Calculated properties

monoclinic GdCl₃ (C2/m, no. 12) | r2SCAN+rVV10 | volume 30.8 Å³/atom; vs lab value: GdCl3 (P63/m): volume 24.09 Å³/atom (diffraction)
triclinic AuPd₁₆Se₃₁ (P1, no. 1) | DFT-r2SCAN | formation energy -0.29 eV/atom
tetragonal Sn₂MnO₆ (P4₂/mnm, no. 136), start: r²SCAN | spin-polarised G₀W₀@r2SCAN | margin from the conduction edge up to the lowest empty d level by G0W0 from r2SCAN 0.00 eV
tetragonal Cu₄EuP₃ (P4/mmm, no. 123) | r2SCAN+rVV10 | volume 14.7 Å³/atom; vs lab value: volume 15.31 Å³/atom (293 K, diffraction)
monoclinic ZnCu₂SiTe₂S₂ (C2, no. 5), S vacancy defect | the study of a defect (r2SCAN, against HSE06's band edges) | defect's formation energy in mid-gap, under the growth that favours it 1.83 eV
hexagonal Rh₆SrSi₃As (P-6m2, no. 187) | DFT-r2SCAN | bulk modulus 194 GPa
cubic MoV₁₅ (Pm-3m, no. 221), no spin | DFT-r2SCAN | volume 13.4 Å³/atom
trigonal BaSb₂O₆ (P-31m, no. 162) | r2SCAN+rVV10 | bulk modulus 100 GPa
monoclinic Fe₇Li₅O₁₂ (C2, no. 5) | DFT-HSE06 | theoretical band gap 1.52 eV
cubic Cd₈Te₇Se (F-43m, no. 216), Br substituting for Se | a hydrogen-like model (on r2SCAN+rVV10's band mass) (remark: a hydrogen-like estimate) | defect's donor level by HSE06, below the conduction-band bottom 0.01 eV | defect's deepest level by HSE06, from the nearer band edge 0.01 eV
Sr2NiMoO6 (I4/m) | PBE0 | theoretical band gap 4.33 eV; vs lab value: Sr2NiMoO6 (I4/m): band gap 2.1 eV (nanostructure, optical absorption)
monoclinic MgI₂O₆ (P2₁, no. 4) | an optimally tuned hybrid (PBE-based, with a spin-orbit correction) | theoretical excess of the least direct gap over the band gap, by the optimally tuned hybrid 0.06 eV
hexagonal Hf₃GaN₂ (P6₃/mmc, no. 194) | DFT-r2SCAN | volume 14.1 Å³/atom
orthorhombic BiZr₂Sc (Cmcm, no. 63) | DFT-r2SCAN | density 7.43 g/cm³ | energy above competing phases -25 meV/atom | cohesive energy 4.88 eV/atom | states at Fermi level 0.92 per eV per atom
orthorhombic Ir₂Dy₂Li (Immm, no. 71), (100) surface plane | DFT-r2SCAN | work function 3.25 eV
hexagonal SnZnTi₆ (P-6m2, no. 187) | DFT-r2SCAN | formation energy -0.21 eV/atom
rhombohedral DyKSe₂ (R-3m, no. 166) | DFT-HSE06 (remark: 4f levels left out) | theoretical band gap 2.70 eV
triclinic Sn₁₆Cu₁₉ (P1, no. 1), (-111) surface plane | DFT-r2SCAN | surface energy 0.87 J/m2
trigonal Ag₂YLiSb₂ (P-3m1, no. 164) | DFT-r2SCAN | bulk modulus 66 GPa
monoclinic Ga₃CuMg₃ (C2/m, no. 12) | DFT-r2SCAN | density 4.50 g/cm³ | energy above competing phases 30 meV/atom | cohesive energy 2.67 eV/atom | states at Fermi level 0.31 per eV per atom
cubic Au₂TiMg (Fm-3m, no. 225), (110) surface plane | DFT-r2SCAN | adsorption energy of whole CH4 in r2SCAN -0.22 eV
monoclinic Ga₂InAs₃ (Cc, no. 9), (101) surface plane | DFT-r2SCAN | surface energy 0.65 J/m2
orthorhombic InLa₃O₆ (Cmc2₁, no. 36), interstitial N atom | the study of a defect (r2SCAN, against HSE06's band edges) | defect's formation energy in mid-gap, under the growth that favours it 4.57 eV | interstitial's formation energy in mid-gap, from its element 3.54 eV
orthorhombic MoTa₇ (Cmmm, no. 65) | DFT-r2SCAN | density 15.97 g/cm³ | energy above competing phases 17 meV/atom | cohesive energy 7.72 eV/atom | states at Fermi level 1.10 per eV per atom